## O1 S3 Sc2 Sr1 (space group Cmc2$_{1}$, #36)
rMS-RPBEl results
remark: doubtful: it includes the strain energy of another functional's geometry
formation energy: -2.21 eV per atom

## TiAl3-type Pd$_{3}$In, Y$_{In}$ defect, Y doping level: 12.5%
HSE12s results
density of states within about 0.4 eV of the Fermi level: 0.267 states/eV per atom

## Ag1 Co1 Cu6 (space group P4/mmm, #123)
BEEF-vdW results
density of states within about 0.4 eV of the Fermi level: 0.627 states/eV per atom
spin polarisation near the Fermi level: -52.88 %
largest spin moment on one atom: 1.322 μB

## Fe1 Ga1 In1 (space group Cmcm, #63)
PBEsol results
density: 7.975 g/cm³
mean distance to the nearest neighbour: 2.447 Å
mean distance from Fe to its 14 nearest neighbours: 2.867 Å

## Mg5 Pd1 Zn2 (space group Fmmm, #69), Co$_{Pd}$ defect, 1/8 substitution
SevenNet-0 (machine-learned potential) results
remark: doubtful
substitution energy: 2.26 eV

## RuCo3Si4 (space group P4/mmm), neutral Ru-on-Co antisite (site 2 of 2), 32-atom cell
PBEsol results
density of states within about 0.4 eV of the Fermi level: 0.644 states/eV per atom

## In3 Sn1 (space group I4/mmm, #139), Ga$_{Sn}$ defect, 1/8 substitution
HSE06 results
remark: doubtful
density of states within about 0.4 eV of the Fermi level: 0.364 states/eV per atom

## Co3 Ni3 Ru1 (space group R3m, #160)
PBEsol results
formation energy: 0.10 eV per atom

## HfVF6 (space group Fm-3m), neutral F vacancy, 32-atom cell, from the pure elements
r2SCAN results
formation energy: 6.69 eV

## Pt5 Pu1 (space group F-43m, #216), Pd$_{Pt}$ defect (6-fold site), 1/20 substitution
LDA results
remark: not the ground state
density of states within about 0.4 eV of the Fermi level: 1.782 states/eV per atom
spin polarisation near the Fermi level: 62.11 %
net spin moment of the cell: 15.34 μB
largest spin moment on one atom: 4.369 μB

## Ca1 Mg4 Rh1 (space group Pmma, #51), O$_{i}^{0}$ defect, 48 atoms/cell
r2SCAN results
largest shift of a host atom: 0.207 Å

## S2 Ta1 (space group R-3m, #166), Sb$_{Ta}$ defect, 1/8 substitution
optB88-vdW results
remark: doubtful: it includes the strain energy of another functional's geometry
substitution energy: 3.51 eV

## Ba2ScRuO6 (space group Fm-3m)
optPBE-vdW results
remark: not the ground state
density of states within about 0.4 eV of the Fermi level: 0.271 states/eV per atom
spin polarisation near the Fermi level: 43.33 %
largest spin moment on one atom: 1.777 μB
experiment: ordered moment = 2.04 μB (for Ru, 3 K, neutron powder diffraction)

## (010)-oriented Mg1 Ni2 Zr1 surface (space group Amm2, #38), 5.0 Å thick layer
HSE06 results
work function: 3.81 eV

## Bi2 Ca1 O6 Zr1 (space group R3, #146), Zr$_{Bi}^{0}$ defect (site 2 of 2), 30 atoms/cell
PBEsol results
calculated gap between filled and empty levels: 0.647 eV

## Ga5PSb4 (space group Imm2), (100) surface, 8.5 Å film
PET-MAD-S 1.6 (machine-learned potential) results
surface energy: 0.56 J/m²

## Ga1 S1 (space group R-3m, #166), vanadium at the S position, V doping level: 12.5%
B1WC results
remark: doubtful: the moment doesn't fit the electron count, so bands are partly filled on this k-mesh
calculated widest gap near the Fermi level: 0.249 eV
calculated gap between filled and empty levels: 0.000 eV
net spin moment of the cell: 3.5 μB
largest spin moment on one atom: 2.699 μB
experiment: Ga1 S1 (3-layer polytype, R-3m): band gap = 2.55 eV (film, room-temperature photoluminescence)

## Al3 Ga1 Sn4 Te4 (space group Pm, #6)
HSE06+D3(BJ) results
remark: doubtful: the gap is so narrow that the bands may be inverted
mean electron effective mass: 0.42 electron masses

## (110)-oriented Ga1 Ru4 Y5 surface (space group P4/mmm, #123), 9.6 Å thick layer
WC results
remark: doubtful
density of states within about 0.2 eV of the Fermi level: 0.885 states/eV per atom

## Au1 Ba2 Mg1 (space group R3m, #160), Pb$_{Mg}$ defect, 1/7 substitution
r²SCAN+SOC results
density of states within about 0.4 eV of the Fermi level: 0.895 states/eV per atom

## As3 Nb4 P1 Rh4 (space group Pm, #6)
r2SCAN results
density: 9.508 g/cm³
mean distance to the nearest neighbour: 2.468 Å
lattice constant a: 6.441 Å
lattice constant b: 3.840 Å
lattice constant c: 7.337 Å
β of the conventional cell: 90.03 °

## Cu1 Pt7 (space group Fm-3m, #225), Sb$_{Cu}$ defect, 1/4 substitution
r²SCAN+SOC results
remark: doubtful
density of states within about 0.4 eV of the Fermi level: 1.018 states/eV per atom

## O5 Ta1 V1 (space group Pnma, #62), Nb$_{Ta}$ defect, 1/4 substitution
HSE06 results
calculated widest gap near the Fermi level: 3.417 eV
calculated gap between filled and empty levels: 3.417 eV

## In1 Y2 Zn1, (110) slab, t ≈ 8 Å, outermost In atoms replaced with Al
PBEsol results
density of states within about 0.2 eV of the Fermi level: 0.862 states/eV per atom

## YPt6B2 (space group P6/mmm), neutral Y vacancy, 54-atom cell, from the pure elements
PBEsol results
formation energy: 5.58 eV

## infinite-layer LaNiO$_{2}$, Pd$_{Ni}$ defect, 1/8 substitution
r2SCAN results
density of states within about 0.4 eV of the Fermi level: 0.097 states/eV per atom
spin polarisation near the Fermi level: -21.34 %
net spin moment of the cell: 0.251 μB
largest spin moment on one atom: 0.971 μB

## Ag2 Cr1 Pd1 (space group P4/mmm, #123)
LDA results
density of states within about 0.4 eV of the Fermi level: 0.643 states/eV per atom
spin polarisation near the Fermi level: 73.35 %
largest spin moment on one atom: 3.662 μB

## (100)-oriented Cu2 Y3 surface (space group Cmmm, #65), 8.9 Å thick layer
HSE06 results
remark: doubtful: it includes the strain energy of another functional's geometry
surface energy: 1.14 J/m²

## Ga1 Hf1 Rh2 (space group P4/mmm, #123), N$_{i}^{0}$ defect, 32 atoms/cell
vdW-DF-cx results
density of states within about 0.4 eV of the Fermi level: 0.414 states/eV per atom

## (11-20)-oriented Al1 B1 In1 P3 surface (space group P3m1, #156), 5.6 Å thick layer
PBEsol results
electron affinity: 4.39 eV

## (111)-oriented vacancy-ordered double perovskite Cs$_{2}$TeCl$_{6}$ surface, 18.1 Å thick layer
PBE0@PBE results
electron affinity: 2.70 eV

## AuAlSeS (space group Cm)
HISS results
calculated band gap: 2.47 eV